[PBEsol on HSE06 bands + SOC] tetragonal Ti₂Pt₂GeSi (P4̄m2, tetragonal), -1.2% equibiaxial strain in (001): directionally averaged hole mobility at 300 K = 98.76 cm² V⁻¹ s⁻¹, mean mobility of holes parallel to the strained plane at 300 K = 104.1 cm² V⁻¹ s⁻¹, hole drift mobility perpendicular to the plane of strain (T = 300 K) = 88.02 cm² V⁻¹ s⁻¹
[PBEsol on HSE06 bands + SOC] tetragonal TiSiC₂ (P4̄m2, tetragonal), under an applied pressure of 6 GPa: directionally averaged hole mobility at 300 K = 262.4 cm² V⁻¹ s⁻¹, μh in the basal plane at 300 K = 158.4 cm² V⁻¹ s⁻¹, hole mobility along the c axis at 300 K = 470.3 cm² V⁻¹ s⁻¹
[PBEsol on HSE06 bands + SOC] chalcopyrite zinc silicon phosphide (remark: doubtful): directionally averaged hole mobility at 300 K = 366.5 cm² V⁻¹ s⁻¹, μh in the basal plane at 300 K = 338.0 cm² V⁻¹ s⁻¹, hole mobility along the c axis at 300 K = 423.4 cm² V⁻¹ s⁻¹; vs measured: hole mobility 25 cm²/(V s) (295 K)
[PBEsol on HSE06 bands + SOC] 2H-tungsten diselenide, ε_[112̄0] = +0.5%, uniaxial: directionally averaged hole mobility at 300 K = 473.9 cm² V⁻¹ s⁻¹, hole mobility along the stress direction at 300 K = 558.7 cm² V⁻¹ s⁻¹, mean transverse hole mobility μh (⊥ loading axis, T = 300 K) = 431.5 cm² V⁻¹ s⁻¹; vs measured: WSe2 (P63/mmc): hole mobility 200 cm²/(V s) (single crystal, 1e+17 carriers per cm³, p-type, as-grown)